First-principles data

Task: estimate the PBE result for Nb3Ru5 [Cmmm] (no spin).
Answer: volume 15.4 Å³/atom

Task: estimate the r²SCAN result for Sm$_{3}$Bi$_{5}$ [I4/mmm, No. 139].
Answer: volume 31.9 Å³/atom

Task: estimate the PBE result for Rb$_{4}$Pb$_{9}$ [I4mm, No. 107].
Answer: volume 45.3 Å³/atom
As measured, Rb4Pb9 (P21/m) has a volume of 40.26 Å³/atom (diffraction).

Task: estimate the r²SCAN result for Rh$_{2}$O$_{3}$ [P3m1, No. 156].
Answer: volume 11.9 Å³/atom

Q: What does r2SCAN+U give for AgCo(SO$_{4}$)$_{2}$ [P$\bar{1}$, No. 2]?
A: The volume is 12.3 Å³/atom.

Q: What does r²SCAN give for Ba$_{2}$Pa$_{2}$O$_{7}$ [I4/mmm, No. 139]?
A: The volume is 19.2 Å³/atom.

Task: estimate the PBE result for Zr$_{5}$B$_{4}$Cl [P$\bar{3}$m1, No. 164].
Answer: volume 15.7 Å³/atom

Task: estimate the r2SCANh result for Fe$_{2}$GeS$_{4}$ [I$\bar{4}$2m, No. 121].
Answer: volume 23.0 Å³/atom

Task: estimate the r²SCAN result for K$_{3}$Cr$_{4}$F$_{12}$ [Im$\bar{3}$m, No. 229].
Answer: volume 14.1 Å³/atom

Task: estimate the r²SCAN result for monoclinic BeHPO4·H2O [Cc].
Answer: volume 9.4 Å³/atom

Q: What does HSE06+D3 give for Bi2ZnTiO6 [P4mm]?
A: The volume is 13.0 Å³/atom.

Task: estimate the r²SCAN result for SrAuIn [Pnma, No. 62].
Answer: volume 26.3 Å³/atom

Q: What does r²SCAN give for cubic perovskite PbHfO$_{3}$?
A: The volume is 14.1 Å³/atom.
Experimentally, PbHfO3 (Pbam) has a volume of 14.10 Å³/atom (100 K, diffraction).

Task: estimate the r²SCAN result for BaB$_{2}$O$_{3}$F$_{2}$ [Pnc2, No. 30].
Answer: volume 10.7 Å³/atom

Task: estimate the PBE result for Na2ZrI6 [Fd-3m].
Answer: volume 80.4 Å³/atom

Q: What does PBE give for Be$_{5}$Ge$_{3}$Si$_{2}$N$_{10}$ [Cm, No. 8]?
A: The volume is 9.1 Å³/atom.